## Ti$_3$W$_{10}$C$_{13}$ (P$\bar{6}$)
DFT (r2SCAN) results
remark: the magnetic order is undecided
largest site-resolved magnetic moment: 0.20 μ_B
net magnetization: 0.00 T
absolute value of the spin polarization at E$_F$: 0.00 %
min(E$_{non}$-FM) − E$_{FM}$: -2 meV per magnetic atom

## MnGa$_3$Nb$_{11}$WO$_{36}$ (P1)
DFT (r2SCAN) results
remark: the magnetic order is undecided
largest site-resolved magnetic moment: 4.07 μ_B
net magnetization: 0.09 T
min(E$_{non}$-FM) − E$_{FM}$: 0.0 meV per magnetic atom

## MoCrAl$_3$Si (C2)
DFT (r2SCAN) results
largest site-resolved magnetic moment: 2.64 μ_B
net magnetization: 0.00 T
absolute value of the spin polarization at E$_F$: 0.00 %
min(E$_{non}$-FM) − E$_{FM}$: -7 meV per magnetic atom

## Ce$_2$AsO$_2$ (I4/mmm)
DFT (r2SCAN) results
remark: the magnetic order is undecided
largest site-resolved magnetic moment: 0.54 μ_B
net magnetization: 0.00 T
absolute value of the spin polarization at E$_F$: 0.00 %
min(E$_{non}$-FM) − E$_{FM}$: -1 meV per magnetic atom

## MnBe$_2$As$_2$ (P$\bar{3}$m1)
DFT (r2SCAN) results
largest site-resolved magnetic moment: 4.35 μ_B
net magnetization: 0.00 T
min(E$_{non}$-FM) − E$_{FM}$: -46 meV per magnetic atom

## HfTi5Bi2 (P4/mmm)
DFT (r2SCAN) results
largest site-resolved magnetic moment: 1.06 μ_B
net magnetization: 0.00 T
absolute value of the spin polarization at E$_F$: 0.00 %
min(E$_{non}$-FM) − E$_{FM}$: -39 meV per magnetic atom

## AgFeW$_2$O$_8$ (P2/c)
r2SCAN+U results
largest site-resolved magnetic moment: 3.96 μ_B
net magnetization: 0.00 T
min(E$_{non}$-FM) − E$_{FM}$: -1 meV per magnetic atom

## Ni$_5$Ir$_2$Zn (P4/mmm)
DFT (r2SCAN) results
largest site-resolved magnetic moment: 0.97 μ_B
net magnetization: 0.62 T
absolute value of the spin polarization at E$_F$: 54 %
min(E$_{non}$-FM) − E$_{FM}$: 37 meV per magnetic atom

## NaGdCl$_4$ (P$\bar{1}$)
DFT (r2SCAN) results
remark: the magnetic order is undecided
largest site-resolved magnetic moment: 6.94 μ_B
net magnetization: 0.53 T
min(E$_{non}$-FM) − E$_{FM}$: 0.0 meV per magnetic atom

## Ca2AlV2O9 (P21/m)
r2SCAN+U results
remark: the magnetic order is undecided
largest site-resolved magnetic moment: 0.70 μ_B
net magnetization: 0.00 T
min(E$_{non}$-FM) − E$_{FM}$: 0.0 meV per magnetic atom

## TiMnSi (Pnma)
DFT (r2SCAN) results
largest site-resolved magnetic moment: 2.90 μ_B
net magnetization: 0.00 T
absolute value of the spin polarization at E$_F$: 0.00 %
min(E$_{non}$-FM) − E$_{FM}$: -81 meV per magnetic atom

## hexagonal FeGe (P6/mmm)
DFT (r2SCAN) results
remark: the magnetic order is undecided
largest site-resolved magnetic moment: 2.34 μ_B
net magnetization: 0.00 T
absolute value of the spin polarization at E$_F$: 0.00 %
min(E$_{non}$-FM) − E$_{FM}$: -1 meV per magnetic atom
measured: ordered moment 1.7 μB (hexagonal, for Fe, neutron diffraction); FeGe (P213): net moment 0.5 μB/atom (on a bulk sample)

## LiFe$_7$Co$_{16}$Sn$_7$P (R3m)
DFT (r2SCAN) results
largest site-resolved magnetic moment: 3.21 μ_B
net magnetization: 1.24 T
absolute value of the spin polarization at E$_F$: 100 %
min(E$_{non}$-FM) − E$_{FM}$: 18 meV per magnetic atom

## Mn8Si2B3 (Pmmn)
DFT (r2SCAN) results
remark: the magnetic order is undecided
largest site-resolved magnetic moment: 3.16 μ_B
net magnetization: 0.00 T
absolute value of the spin polarization at E$_F$: 0.00 %
min(E$_{non}$-FM) − E$_{FM}$: -3 meV per magnetic atom

## HfVTe (P4/nmm)
r2SCAN+rVV10 results
largest site-resolved magnetic moment: 1.98 μ_B
net magnetization: 0.00 T
absolute value of the spin polarization at E$_F$: 0.00 %

## Li$_3$As$_4$O$_{12}$ (C2/m)
r2SCAN+rVV10 results
remark: the magnetic order is undecided
largest site-resolved magnetic moment: 0.39 μ_B
net magnetization: 0.06 T
min(E$_{non}$-FM) − E$_{FM}$: 0.0 meV per magnetic atom